Computed values

- KInClBr [P4mm]: vdW-DF-cx atomic volume 29 Å³/atom
- cubic Lu2Si2O7 [Fd-3m], same cell size and shape as Lu2Ti2O7: DFT (LDA) calculated lowest direct band-gap energy E_dir 3.994 eV; vs experimental value: unstrained Lu2Si2O7 (C2/m): optical gap 7.15 eV (10 K, exciton peak in synchrotron VUV luminescence excitation)
- tetragonal Pd2BaPSb [P4mm], biaxially strained by +2% in the (001) plane: DFT (PBE) lattice constant a 4.496 angstrom, lattice parameter c 6.023 angstrom, D_calc 6.859 g/cc, mean nearest-neighbour distance 2.717 angstrom, minimum first-shell coordination distance d_min of Sb 2.672 angstrom, longest Sb–neighbour distance in the first coordination sphere 2.774 angstrom
- WMoSSe3 [P3m1], -0.75% biaxial strain in the (0001) plane: GFN1-xTB (tight binding) harmonic mean of the directional hole effective masses 0.751 m₀, strain energy Es 1.215 meV/atom, average in-plane stress (tensile positive) -1.414 GPa
- ilmenite NbLiO3, biaxially strained by -2.4% in the (0001) plane: DFT (PBEsol) lattice constant a 5.070 angstrom, lattice parameter c 14.31 angstrom, D_calc 4.624 g/cc, mean nearest-neighbour distance 1.914 angstrom, minimum first-shell coordination distance d_min of O 1.873 angstrom, longest O–neighbour distance in the first coordination sphere 2.203 angstrom; vs experimental value: unstrained NbLiO3 (R-3): a = 5.212, c = 14.356 Å (diffraction); unstrained NbLiO3 (R3c): density 4.64 g/cm³ (298 K)
- β-SiC, (001) plane strained biaxially by +1.5%, remaining dimensions unchanged: PBE0 calculated lowest direct band-gap energy E_dir 6.381 eV; vs experimental value: unstrained SiC (cubic, F-43m): smallest direct gap 6.0 eV (300 K)
- L12 Rh3Hf, biaxially strained by -2.4% in the (001) plane: SevenNet-l3i5 (machine-learned potential) strain energy Es 13.97 meV/atom, average in-plane stress (tensile positive) -6.345 GPa
- tetragonal lutetium niobium oxide (LuNbO4) [P-4m2]: vdW-DF2 (remark: doubtful) CBM effective mass 0.62 m₀
- rhombohedral RuAl intermetallic [R-3m]: PET-OMat-S (machine-learned potential) atomic volume 14 Å³/atom; vs experimental value: RuAl (Pm-3m): volume 13.39 Å³/atom (diffraction)
- cubic LaIn3 intermetallic [Pm-3m]: PET-OMAD-S (machine-learned potential) compression modulus 58 GPa
- hexagonal TaGa2 intermetallic [P6/mmm]: DFT (PBE) atomic volume 16 Å³/atom
- orthorhombic ordered Zr0.5Ti0.5O2 [Pmmm], under uniaxial strain of +2% in the [001] direction: DFT (r2SCAN) atomic volume 12 Å³/atom